Simulation summary

ZrSe3 (zirconium triselenide) in Cmcm, -3% biaxial strain in the (010) plane; optB88-vdW; density of electronic states g(E) within roughly 0.2 eV on either side of the Fermi level: 0.088 states/eV per atom
C1 Ge1 Si5 Sn1 in P222, +3% uniaxial strain along [001], other dimensions held; DFT-PBEsol; density of electronic states g(E) within roughly 0.2 eV on either side of the Fermi level: 0.203 states/eV per atom; total energy per atom referenced to zero strain: 7.654 meV/atom; applied uniaxial stress (σ > 0 for tension): 4.208 GPa
Ra4 Sr1 Te5 in R-3m; B1WC; computed E_g: 2.57 eV
C1 Mo1 Nb1 Si1 in R3m, at 3 GPa; MACE-MPA-0 (machine-learned potential); atomic volume: 13.1 Å3/atom
Br1 F3 Pd1 Tl2 in Amm2, +2.25% shear strain between [001] and [100]; hybrid DFT (HSE06); computed E_g (direct): 2.933 eV; total energy per atom referenced to zero strain: 0.131 meV/atom; shear stress τ: 0.079 GPa
bismuthinite (bismuth(III) sulfide); HSE06+D3(BJ); computed E_g: 2.03 eV [experiment: band gap 1.3 eV (orthorhombic)]
Co1 Te4 Ti2 in C2/m; DFT (r2SCAN); mean bond length between the Co site and its 6 nearest neighbours: 2.628 Å
C4H7I2NS2 in Cc; hybrid DFT (HSE06); computed E_g (direct): 3.314 eV; directionally averaged hole effective mass (harmonic mean): 4.319 mₑ
Fe1 H6 Yb2 in Fm-3m; hybrid DFT (HSE06) (remark: 4f levels left out); computed E_g (direct): 4.082 eV; median optical transition energy: 9.230 eV
F7 Pb1 Sb1 in P-1; r2SCAN+rVV10; electron effective mass m*: 1.07 mₑ
U2AsN2 in P-3m1; DFT-PBEsol; atomic volume: 16.4 Å3/atom
Ga4AlAs5 in I-4; MACE-MPA-0 (machine-learned potential); Voigt–Reuss–Hill shear modulus: 33.78 GPa; Young's modulus E in the Hill approximation: 87.01 GPa; isotropic Poisson ratio (VRH): 0.288; Vickers hardness (empirical model): 5.100 GPa; longitudinal acoustic velocity (polycrystalline average): 4.866 km/s; speed of sound (shear waves, polycrystal): 2.655 km/s
Al4 Cr3 in I4/mmm, -2.4% biaxial strain in the (001) plane, other dimensions held; DFT (LDA); density of electronic states g(E) within roughly 0.2 eV on either side of the Fermi level: 0.558 states/eV per atom; spin polarisation of the electronic states near the Fermi level: -5.09 %; largest atomic spin magnetic moment: 1.504 μB
Cu1 Mg2 in P-3m1, on the lattice of Al2Cu; r2SCAN+D3(BJ); density of electronic states g(E) within roughly 0.2 eV on either side of the Fermi level: 0.293 states/eV per atom
Co2 Rb1 Se2 in I4/mmm, on the lattice of CsCo2Se2; DFT (r2SCAN); density of electronic states g(E) within roughly 0.2 eV on either side of the Fermi level: 0.520 states/eV per atom; spin polarisation of the electronic states near the Fermi level: -76.25 %; largest atomic spin magnetic moment: 2.251 μB [experiment: unstrained Co2 Rb1 Se2 (I4/mmm): ordered moment 0.59 μB (single crystal, for Co, SQUID-VSM magnetisation)]
Cr1 Cu5 P1 in P4/mmm; DFT-PBEsol (remark: not the ground state); computed E_g: 0.00 eV
ZnTe (zinc telluride) in Pnma, at 0.5 GPa; DFT (r2SCAN); directionally averaged hole effective mass (harmonic mean): 0.321 mₑ [experiment: ZnTe (F-43m) at ambient pressure: hole mass 0.68 m_e]
Al2 Fe6 O1 in Fm-3m, spins parallel; SOGGA; magnetic moment per atom: 0.86 μB per atom
O1 Te1 Zr1 in P63mc; TM (remark: doubtful: it includes the strain energy of another functional's geometry); ΔE_f: -2.04 eV atom⁻¹
Re3 S4 Te2 in P3m1; r2SCAN+D3(BJ); density of electronic states g(E) within roughly 0.2 eV on either side of the Fermi level: 0.740 states/eV per atom
Ba1 Cl4 Sr1 in P4/mmm; G0W0+BSE; E_b^exc of the direct-exciton ground state: 0.957 eV; BSE refractive index at 589 nm: 1.714
Cl6 Cu1 Mn1 Rb2 in P-3m1; DFT (r2SCAN) (remark: doubtful); density of electronic states g(E) within roughly 0.2 eV on either side of the Fermi level: 0.742 states/eV per atom; spin polarisation of the electronic states near the Fermi level: -24.09 %
Cr1 Nb1 Ta2 W6 in Amm2; MACE-MPA-0 (machine-learned potential); Voigt–Reuss–Hill shear modulus: 114.5 GPa; Young's modulus E in the Hill approximation: 306.7 GPa; isotropic Poisson ratio (VRH): 0.339; longitudinal acoustic velocity (polycrystalline average): 5.342 km/s; speed of sound (shear waves, polycrystal): 2.639 km/s; θ_D from the mean sound velocity: 348.2 K
Cl6 In1 Pb1 Sc1 in P312, +1% uniaxial strain along [0001]; DFT-PBEsol; computed E_g: 2.83 eV